Q: What does DFT-PBE give for NbW2Si6 (space group C2/m) (remark: without LO-TO splitting)?
A: The ω_max(Γ) is 406 cm⁻¹.

Q: What does DFT-PBEsol give for O substituting for N in Ti4C3N (space group Pm-3m) (1 in 4)?
A: The density of states within about 0.4 eV of the Fermi energy is 0.255 states/eV per atom.

Task: estimate the PBE0@PBE result for the (010) facet of tantala (Ta2O5) (space group Cmmm) (13.0-Å-thick slab).
Answer: calculated min. direct gap 4.505 eV
As measured, bulk Ta2O5 (Amm2) has a band gap of 4.0 eV (powder, diffuse reflectance).

Task: estimate the HSEsol result for the Hg2SeTe (11-20) surface (space group R3m) (9.0-Å-thick slab).
Answer: calculated electronic band gap 1.17 eV

Task: estimate the DFT-PBE result for the (001) surface of Fe (space group Fm-3m) (13.6 Å film) (remark: doubtful: it includes the strain energy of another functional's geometry).
Answer: surface energy per unit area 1.77 J/m^2
As measured, Fe (δ, Im-3m) has a mean surface energy of 2.08 J/m² (at the melting point).

Task: estimate the rVV10 result for a two-dimensional structure of Sn2PtS3Se3 (space group Cm) (2L) (remark: doubtful).
Answer: ionization potential (IP) 5.79 eV

Q: What does DFT-PBE give for a sheet of SbVC2 (space group R3m) (4 layers) (remark: doubtful)?
A: The E_vac − EF is 5.58 eV.

Task: estimate the HSE06+D3(BJ) result for SnGeSi4N8 (space group Pm).
Answer: calculated largest gap near EF 4.082 eV and calculated occupied-unoccupied gap 4.082 eV

Task: estimate the MACE-MPA-0 (machine-learned potential) result for Nd3InN (space group Pm-3m).
Answer: formation energy per atom -0.89 eV per atom

Task: estimate the WC result for bismuth substituting for antimony in a sheet of SnSb2Te4 (1 in every 8 substituted).
Answer: ionization potential (IP) 4.99 eV

Q: What does DFT-PBE give for ZrRuNiSi2 (space group F222)?
A: The a is 5.424 Å, the unit cell dimension b is 5.429 Å, the c lattice constant is 9.986 Å, the D_calc is 6.939 g/cm^3, the mean NN distance is 2.456 Å and the average distance d_avg from Ru to the 4 nearest atoms is 2.331 Å.

Q: What does DFT-PBE give for Hf6ZrTiC2N6 (space group Pm)?
A: The average distance d_avg from Zr to the 6 nearest atoms is 2.278 Å and the average distance d_avg from Ti to the 6 nearest atoms is 2.239 Å.

Task: estimate the DFT-PBE result for the PTaC2 (11-20) surface (space group R3m) (9.1-Å-thick slab).
Answer: E_vac − EF 3.73 eV

Task: estimate the DFT (LDA) result for the chalcopyrite lithium indium telluride (110) surface (space group I-42d) (9.2-Å-thick slab).
Answer: ionization potential (IP) 5.80 eV

Q: What does r²SCAN+D4+SOC give for a film, in (11-20) orientation, of zinc(II) selenide (ZnSe) (approximately 8 Å thick, with S on the outermost Se sites)?
A: The ionization potential (IP) is 6.25 eV.

Q: What does DFT-PBE give for a neutral oxygen interstitial in ilmenite-type lithium tantalate (space group R-3) (simulation box of 40 atoms)?
A: The calculated largest gap near EF is 3.878 eV and the calculated occupied-unoccupied gap is 3.878 eV.
In the lab, undoped LiTaO3 (R3c) shows a band gap of 4.53 eV (powder, diffuse reflectance).

Task: estimate the vdW-DF-C09 result for Cd3Ag3In2 (space group Fmmm) (remark: doubtful: it includes the strain energy of another functional's geometry).
Answer: mixing enthalpy with respect to Pm-3m Ag3In and Pm-3m Cd3In 7.351 meV atom⁻¹

Task: estimate the optB88-vdW result for the (001) surface of CaAgZn (space group C2/m) (21.1 Å film) (remark: doubtful: it includes the strain energy of another functional's geometry).
Answer: surface energy per unit area 0.91 J/m^2

Task: estimate the DFT-PBEsol result for the PbSnS2 (10-10) surface (space group R-3m) (8.3-Å-thick slab).
Answer: surface energy per unit area 0.41 J/m^2

Q: What does DFT-PBE give for the MgHgZn2O4 (11-20) surface (space group P3m1) (5.0-Å-thick slab)?
A: The ionization potential (IP) is 5.63 eV.

Q: What does PET-OMat-S (machine-learned potential) give for Ag2NiSn (space group P4/nmm)?
A: The formation energy per atom is -0.03 eV per atom.

Task: estimate the PET-MAD-S 1.6 (machine-learned potential) result for the Cu3Al4 (100) surface (space group C2/m) (4.4-Å-thick slab).
Answer: surface energy per unit area 1.14 J/m^2

Q: What does DFT-PBEsol give for Al3InGa2P3As3 (space group Cm)?
A: The maximum phonon frequency at Γ (simulation cell) is 417.1 cm⁻¹, the mixing enthalpy with respect to R3m AlGaPAs and R3m AlInPAs is -3.010 meV atom⁻¹ and the harmonic average of the effective mass of holes over crystal directions is 0.217 m_e.

Task: estimate the DFT-PBEsol result for the (100) surface of Si3GeSn2 (space group Imm2) (8.2 Å film, hydrogen-capped).
Answer: surface energy γ relative to the bulk crystal and gas-phase H2 0.165 J/m^2

Q: What does DFT (r2SCAN) give for the (100) facet of sodium hydrogen sulfide (NaHS) (space group P2_1/m) (11.3-Å-thick slab)?
A: The CBM depth below vacuum is 1.51 eV.

Task: estimate the DFT (LDA) result for antimony substituting for selenium (next to 3 Mo) in NbMoS2Se2 (space group P3m1) (1 in every 8 substituted) (remark: doubtful).
Answer: density of states within about 0.4 eV of the Fermi energy 0.509 states/eV per atom

Task: estimate the HSE06@PBE result for a two-dimensional structure of germanium(II) oxide (GeO) (space group P4/nmm) (2L).
Answer: ionization potential (IP) 5.47 eV

Task: estimate the DFT (r2SCAN) result for a neutral silicon vacancy (site 2 of 3) in ZrTi3Si4 (space group Cmc2_1) (simulation box of 32 atoms).
Answer: density of states within about 0.4 eV of the Fermi energy 0.488 states/eV per atom

Task: estimate the DFT-PBEsol result for the (100) facet of hafnium titanate (HfTiO4) (space group C2/m) (10.0-Å-thick slab).
Answer: surface energy per unit area 1.27 J/m^2

Q: What does DFT (r2SCAN) give for tellurium substituting for selenium in chalcopyrite copper aluminium diselenide (space group I-42d) (1 in every 16 substituted)?
A: The substitutional energy is 0.85 eV.

Q: What does DFT-PBEsol give for YScAlN3 (space group P3m1)?
A: The modulus of rigidity (Hill average) is 122.8 GPa, the E_Hill is 306.5 GPa, the C11 is 371.9 GPa, the C12 is 131.2 GPa and the C13 is 98.01 GPa.

Q: What does hybrid DFT (HSE06) give for Re substituting for Mo (site 1 of 3) in WMo3S4Te4 (space group P3m1) (1 in 9) (remark: doubtful)?
A: The total spin moment ms of the cell is 1.013 μB.